DFT results

cubic NiI [Fm-3m] by GGA-PBEsol => volume 19.0 Å³/atom
YTe [P-6m2] by GGA-PBE => volume 29.6 Å³/atom; vs experimental value: YTe (Fm-3m): volume = 28.30 Å³/atom (diffraction)
tetragonal Al₃SbAs₂ [I-4m2] by DFT-LDA => volume 24.2 Å³/atom
cristobalite-type BAsO₄, 3 GPa by MS2 => volume 10.9 Å³/atom; vs experimental value: BAsO4 (I-4) at ambient pressure: volume = 11.26 Å³/atom (diffraction)
tetragonal ordered Sc₀.₅Al₀.₅N [P4/mmm], +2.4% [110] uniaxial strain by GGA-PBE => volume 10.3 Å³/atom
tetragonal AlBP₂ [P-4m2], (110)-plane biaxial strain: -0.75% by PET-OMat-S (machine-learned potential) => volume 15.9 Å³/atom
rocksalt NaBr, 1.5 GPa by DFT-LDA => volume 23.2 Å³/atom; vs experimental value: NaBr (Fm-3m) at ambient pressure: volume = 26.65 Å³/atom (305 K, diffraction)
cubic Pd [Fm-3m] by GGA-PBE => volume 15.3 Å³/atom; vs experimental value: volume = 14.75 Å³/atom (diffraction)
SrPt2 [Fd-3m] by SevenNet-0 (machine-learned potential) => volume 20.5 Å³/atom
trigonal PdTe₂ [P-3m1] by revTPSS => volume 24.3 Å³/atom; vs experimental value: volume = 23.90 Å³/atom (113 K, diffraction)
hexagonal close-packed Y by DFT-LDA => volume 29.9 Å³/atom; vs experimental value: volume = 33.79 Å³/atom (diffraction)
hexagonal CdSnS₂ [P-6m2] by GGA-PBEsol => volume 25.9 Å³/atom
zincblende AlAs [F-43m], -1.5% [110] uniaxial strain by GFN1-xTB (tight binding) => volume 21.6 Å³/atom; vs experimental value: unstrained AlAs (F-43m): volume = 22.67 Å³/atom (diffraction)
wurtzite CdSe by PBE+D4 => volume 29.0 Å³/atom; vs experimental value: volume = 28.05 Å³/atom (diffraction)
tetragonal InAl₂P₂As [I-4m2], (001)-plane biaxial strain: -1.5% by PBEsol+D3 => volume 22.5 Å³/atom
3C-SiC [F-43m], +2.4% [110] uniaxial strain by GFN1-xTB (tight binding) => volume 11.4 Å³/atom; vs experimental value: unstrained SiC (F-43m): volume = 10.35 Å³/atom (diffraction)
TiMoC [I41md] by GGA-PBE => volume 13.0 Å³/atom
tetragonal CaGe₂ [I4/mmm] by optB88-vdW => volume 25.5 Å³/atom
hexagonal TaB₂, 9 GPa by GGA-PBE => volume 9.0 Å³/atom; vs experimental value: TaB2 (P6/mmm) at ambient pressure: volume = 8.93 Å³/atom (diffraction)
tetragonal ordered Si₀.₅Ge₀.₂₅Sn₀.₂₅ [P-4m2] by WC => volume 24.5 Å³/atom
trigonal ZrSiC₂ [P3m1] by PET-OMAD-S (machine-learned potential) => volume 13.2 Å³/atom
defect chalcopyrite ZnIn₂Se₄ by GGA-PBEsol => volume 26.5 Å³/atom; vs experimental value: volume = 26.60 Å³/atom (diffraction)
rorisite (CaFCl) [P4/nmm], at 4 GPa by GGA-PBEsol => volume 15.7 Å³/atom; vs experimental value: CaFCl (P4/nmm) at ambient pressure: volume = 17.23 Å³/atom (diffraction)
Cu2AgSn [P-6m2] by vdW-DF-cx => volume 17.5 Å³/atom